Computed values

- BiOF in P63mc, No. 186: optPBE-vdW computed smallest valence-to-conduction band gap at the same k-point 3.333 eV; vs lab value: BiOF (P4/nmm): band gap = 3.64 eV (optical gap)
- Heusler MnCo2Sn, sheared by +2.25% between the [110] and [001] axes: hybrid DFT (HSE06) (remark: doubtful) energy difference ΔE with respect to the unstrained lattice 2.151 meV atom⁻¹, shear component of the stress tensor 2.076 GPa